Computed values

Within HSE06@PBE, Cd4S2SeTe (space group Cm) (-2% biaxial strain in the (001) plane) is found to have a calculated band gap of 1.10 eV.
ordered Sn0.0625Ge0.0625Si0.875 (space group P-42m) (uniaxially strained by -3% along [100]) was studied in GFN1-xTB (tight binding), where its calculated band gap equals 0.00 eV.
NbZrSr2O6 (space group I4/m) ((100) biaxial strain, ε = -1.2%) was studied in LDA, where its calculated band gap equals 0.00 eV.
GeSnSi4N8 (space group P1) (uniaxially strained by +1.2% along [100]) was studied in vdW-DF-C09, where its calculated band gap equals 2.89 eV.
Zn4SSeTe2 (space group Pm) (at 1.5 GPa) was studied in HSE06@PBE, where its calculated band gap equals 1.71 eV.
Within AM05, CdAg2GeSe4 (space group Fmm2) is found to have a calculated band gap of 0.00 eV.
ordered Sn0.1Ge0.1Si0.8 (space group R3m) ((0001) biaxial strain, ε = +1.5%) was studied in GFN1-xTB (tight binding), where its calculated band gap equals 0.17 eV.
AlB2P3 (space group Cmcm) was studied in rev-vdW-DF2, where its calculated band gap equals 0.48 eV.
Within r²SCAN+rVV10, InSbS3 (space group C2/m) is found to have a calculated band gap of 0.00 eV.
Within HSE06, raspite (WPbO4) (space group P21/c) (uniaxially strained by -0.5% along [100]) is found to have a calculated band gap of 3.60 eV. As measured, unstrained WPbO4 (P21/c) has an optical gap of 3.75 eV (6 K, exciton band from reflectance with Kramers-Kronig analysis).
TiO2 (space group P3121) (uniaxially strained by +1.5% along [0001]) was studied in LDA, where its calculated band gap equals 3.16 eV. Experimentally, unstrained TiO2 (phase not stated) has a band gap of 3.05 eV (above 800 K).
ZrSbH3 (space group Cmcm) was studied in PBEsol, where its calculated band gap equals 0.00 eV.
Within LDA, H4MgZnO4 (space group C2/m) is found to have a calculated band gap of 3.26 eV.
Within PBE, a sheet of NiCl2 is found to have a calculated band gap of 1.21 eV.
Si was studied in GW (G0W0 from PBE), where its calculated band gap equals 1.11 eV. In the lab, Si (Fd-3m) shows a band gap of 1.09 eV (300 K, thermal gap).
2H-GaS was studied in PBE+D3(BJ), where its calculated band gap equals 1.55 eV. As measured, it has a band gap of 2.5 eV.
tetragonal TiPbO3 (space group P4mm) was studied in LDA (remark: doubtful: it relaxed to a cell whose proportions differ from the given one's by over 8%), where its calculated band gap equals 1.52 eV.
ZrSiN2O (space group Cc) was studied in PBE, where its calculated band gap equals 3.40 eV.
Within GW (G0W0 from PBEsol), ordered Zr0.5Ti0.5O2 (space group I-4m2) is found to have a calculated band gap of 4.04 eV. When Zr0.5Ti0.5O2 (alloy, Pbcn) is measured, the band gap is 3.65 eV (diffuse reflectance at room temperature).
A sheet of WSeTe (+1% biaxial strain in its plane) was studied in LDA, where its calculated band gap equals 1.41 eV.
Within PBE0@PBE, a 2D sheet of ordered As2Se1.5S1.5 (+4% uniaxial strain along the shortest lattice vector, other dimensions fixed) is found to have a calculated band gap of 3.37 eV.
Within MS2, GeTeO4 (space group Cmmm) (at 20 GPa) is found to have a calculated band gap of 0.18 eV.
MoNbO5 (space group Amm2) (at 4 GPa) was studied in PBE, where its calculated band gap equals 0.00 eV.
Within GLLB-SC, LiAgSiSe3 (space group Cc) (at 6 GPa) is found to have a calculated band gap of 1.19 eV.